Experiment gives Cs2O (R-3m) a formation enthalpy of -346 kJ/mol, or -1.2 eV/atom (anti-CdCl2 type).
Task: estimate the DFT (PBE) result for Cs2O (space group R-3m).
Answer: enthalpy of formation -1.00 eV atom⁻¹

Task: estimate the DFT (PBEsol) result for the (110) surface of SnSiO4 (space group C2221) (10.2 Å film).
Answer: surface energy per unit area 0.46 J m⁻²

Q: What does DFT (PBEsol) give for BaCaSn2O6 (space group Fm-3m)?
A: The enthalpy of formation is -2.26 eV atom⁻¹.

Task: estimate the r2SCAN meta-GGA result for the P_S^{0} defect in GaZnPS (space group R3m) (28-atom cell, μi = μi(pure element)).
Answer: energy of formation 2.27 eV

Q: What does r2SCAN meta-GGA give for the F_O defect (site 1 of 4) in ordered Sn0.75Ge0.25O2 (space group Pmmm) (site fraction 1/16)?
A: The a-axis length is 3.160 Å, the b-axis lattice constant is 6.747 Å, the c-axis length is 6.674 Å, the average nearest-neighbor distance at the 3-coordinate dopant site is 2.159 Å and the change in cell volume per atom is 3.354 %.

When Zr0.5Ti0.5O2 (alloy, Pbcn) is measured, the band gap is 3.65 eV (diffuse reflectance at room temperature).
Task: estimate the r2SCAN meta-GGA result for ordered Zr0.5Ti0.5O2 (space group P2/c).
Answer: calculated largest energy gap near the Fermi level 3.297 eV and calculated energy gap between occupied and unoccupied states 3.297 eV

Q: What does DFT (PBE) give for the ZrSiTe(100) surface (space group P4/nmm) (film 3.7 angstroms in thickness) (remark: doubtful: it includes the strain energy of another functional's geometry)?
A: The surface energy per unit area is 0.86 J m⁻².

Q: What does DFT (PBEsol) give for AlCo (space group C2/m)?
A: The net spin moment is 0.22 μB/atom.